Computed values

Calculations on V<sub>2</sub>CrCGe [Cmcm] with PBE yield an average volume per atom of 12.0 Å³/atom.
With HSE06@PBE, we obtain for ordered In<sub>0.125</sub>Al<sub>0.875</sub>N [P4/mmm] (+1% biaxial strain in the (001) plane) a theoretical minimum vertical band gap of 4.724 eV.
Measurements on unstrained La2O3 (Ia-3) find a volume of 18.62 Å³/atom (diffraction). Calculations on hexagonal La<sub>2</sub>O<sub>3</sub> [P-3m1] (+1.6% biaxial strain in the (0001) plane) with r2SCAN yield an average volume per atom of 16.6 Å³/atom.
Calculations on InGaP2 [P3m1] (-1% uniaxial strain along [1-100]) with GFN1-xTB (tight binding) yield an average volume per atom of 24.1 Å³/atom.